Relaxed structures from a DFT study of GaP (F-43m) with Se on 3.12% of the P sites (7.7×10²⁰ cm⁻³); periodic array of neutral dopants, at the undoped r2SCAN lattice

They can include metastable forms, forms that only their symmetry keeps from distorting, and reference structures, such as a clean host or a free molecule. Many lattices were held, and may come from another functional.

A doped cell (32 Ga, 31 P and 1 Se atoms), relaxed in r2SCAN on the undoped crystal's lattice:
64
Lattice="10.904 0 0 0 10.904 0 0 0 10.904" pbc="T T T"
P 6.801 1.375 1.348
P 1.377 6.8 1.348
P 1.378 1.375 1.374
P 4.09 4.087 1.359
P 9.541 4.087 1.36
P 6.802 6.799 1.373
P 4.089 9.538 1.36
Se 9.542 9.542 1.362
Ga 0 2.736 2.724
Ga 5.444 2.732 2.728
Ga 2.734 5.442 2.728
Ga 8.178 5.439 2.724
Ga 5.441 8.176 2.724
Ga 2.738 10.901 2.724
Ga 8.082 0.094 2.82
Ga 0.095 8.081 2.819
P 4.09 1.361 4.087
P 9.554 1.375 4.101
P 1.365 4.087 4.088
P 6.814 4.085 4.087
P 4.088 6.811 4.087
P 9.529 6.799 4.101
P 6.801 9.527 4.101
P 1.377 9.551 4.101
Ga 2.728 2.724 5.45
Ga 5.451 5.447 5.449
Ga 5.443 0.002 5.458
Ga 8.173 2.732 5.458
Ga 0.005 5.442 5.457
Ga 2.734 8.17 5.458
Ga 8.177 8.175 5.461
Ga 0 10.902 5.462
P 1.365 1.362 6.812
P 6.814 1.361 6.812
P 4.09 4.085 6.811
P 9.541 4.087 6.813
P 1.364 6.81 6.812
P 6.813 6.81 6.812
P 4.09 9.537 6.813
P 9.541 9.538 6.813
Ga 2.734 0.002 8.168
Ga 0.005 2.731 8.167
Ga 5.451 2.723 8.173
Ga 2.728 5.447 8.173
Ga 8.173 5.443 8.169
Ga 0.001 8.175 8.165
Ga 5.445 8.17 8.169
Ga 8.178 10.902 8.165
P 4.088 1.362 9.537
P 9.529 1.375 9.525
P 1.364 4.086 9.537
P 6.813 4.086 9.536
P 4.089 6.81 9.536
P 9.553 6.8 9.526
P 1.377 9.527 9.526
P 6.802 9.551 9.525
Ga 0.095 0.094 10.808
Ga 8.086 8.084 10.811
Ga 2.734 2.731 10.897
Ga 8.178 2.735 10.901
Ga 0.001 5.439 10.902
Ga 5.445 5.443 10.896
Ga 2.738 8.175 10.901
Ga 5.441 10.902 10.901
